Comparing methods with experiment: lattice constant a

### MoSi2-type Zr2Pd
| source | value | notes |
|---|---|---|
| DFT (PBEsol) | 3.315 Å | calculated |
| r2SCAN meta-GGA | 3.338 Å | calculated |
| measured | 3.313 Å | C11b |
| measured | 3.309 Å | diffraction |
| measured | 3.299 Å | C11b |

### FeCl2 (R-3m)
| source | value | notes |
|---|---|---|
| rev-vdW-DF2 | 3.471 Å | calculated |
| measured | 3.593 Å | CdCl2 type, 298 K |

### TaSe2 (P63/mmc)
| source | value | notes |
|---|---|---|
| PBE+D3(BJ) | 3.423 Å | calculated |
| r2SCAN meta-GGA | 3.508 Å | calculated |
| measured | 3.43 Å | powder X-ray diffraction |
| measured | 3.437 Å | 2H |
| measured | 3.436 Å | 2H (C27) |

### D03 Fe3Ga (Fm-3m)
| source | value | notes |
|---|---|---|
| vdW-DF3-opt2 | 5.706 Å | calculated |
| DFT (PBE) | 5.757 Å | calculated |
| DFT (PBEsol) | 5.667 Å | calculated |
| r2SCAN+D4 | 5.775 Å | calculated |
| DFT-LDA | 5.594 Å | calculated |
| measured | 5.812 Å | - |

### ZrIrSn (P-62m)
| source | value | notes |
|---|---|---|
| r2SCAN meta-GGA | 7.313 Å | calculated |
| measured | 7.32 Å | diffraction |

### cubic SrCrO3
| source | value | notes |
|---|---|---|
| DFT (PBE) | 3.834 Å | calculated |
| DFT (PBEsol) | 3.785 Å | calculated |
| measured | 3.818 Å | cubic perovskite |
| measured | 3.819 Å | cubic perovskite |

### Mg2Pt (I4/mcm)
| source | value | notes |
|---|---|---|
| r2SCAN meta-GGA | 6.315 Å | calculated |
| measured | 6.334 Å | cell quoted from ICSD entry 245120 |

### SrHBr (P4/nmm)
| source | value | notes |
|---|---|---|
| DFT (PBE) | 4.238 Å | calculated |
| DFT (PBEsol) | 4.183 Å | calculated |
| r2SCAN meta-GGA | 4.228 Å | calculated |
| PBE+D3(BJ) | 4.2 Å | calculated |
| measured | 4.246 Å | PbFCl type |
| measured | 4.226 Å | powder, Guinier X-ray diffraction |